{"compound": "Ag4STe", "space_group": "R-3m", "method": "DFT-LDA", "volume [Å³ per atom]": 20.9}
{"compound": "Ge2OS", "space_group": "P-4m2", "method": "DFT-LDA", "formation enthalpy [eV per atom]": -0.37}
{"compound": "CsMn2P2 (cesium manganese phosphide)", "space_group": "I4/mmm", "system": "biaxially strained by -1.6% in the (001) plane", "method": "DFT-LDA", "volume [Å³ per atom]": 19.5, "expt.": "unstrained CsMn2P2 (I4/mmm): volume = 23.87 Å³/atom (diffraction)"}
{"compound": "ScAlN2", "space_group": "R-3m", "method": "GGA-PBEsol", "volume [Å³ per atom]": 9.8}
{"compound": "Mg2ScV", "space_group": "Pmmm", "system": "spins alternating (100) planes", "method": "GGA-PBE", "net spin moment [μB/atom]": 0.00}
{"compound": "Ga3AlP3As", "space_group": "Cm", "system": "biaxially strained by +2.4% in the (001) plane", "method": "PET-OMAD-S+D3(BJ) (machine-learned potential)", "E_strained − E_unstrained [meV/atom]": 8.234, "mean biaxial stress (tension positive) [GPa]": 2.632}
{"compound": "CaSc2SnO6 (calcium scandium tin oxide)", "space_group": "R-3", "method": "GGA-PBE", "formation enthalpy [eV per atom]": -2.82}
{"compound": "SnGe4Te5", "space_group": "Cm", "method": "TPSS", "remark": "doubtful", "conduction-band effective mass [mₑ]": 0.15}
{"compound": "Tl2In2IClBr2", "space_group": "P4mm", "method": "GGA-PBE", "directional harmonic mean hole mass ⟨1/m_h*⟩⁻¹ [mₑ]": 0.434}
{"compound": "hafnium(IV) silicate", "space_group": "Ima2", "system": "+0.5% [100] uniaxial strain", "method": "SevenNet-0 (machine-learned potential)", "E_strained − E_unstrained [meV/atom]": 0.136, "uniaxial stress (+ tensile, − compressive) [GPa]": 0.343}
{"compound": "Nb5C2N3", "space_group": "R-3m", "system": "biaxially strained by -1% in the (10-10) plane", "method": "GGA-PBE", "E_strained − E_unstrained [meV/atom]": 3.779, "mean biaxial stress (tension positive) [GPa]": -5.453}
{"compound": "Nb2CoAlS2 (niobium cobalt aluminum sulfide)", "space_group": "Pm", "system": "-1% [100] uniaxial strain", "method": "GGA-PBE", "volume [Å³ per atom]": 15.3}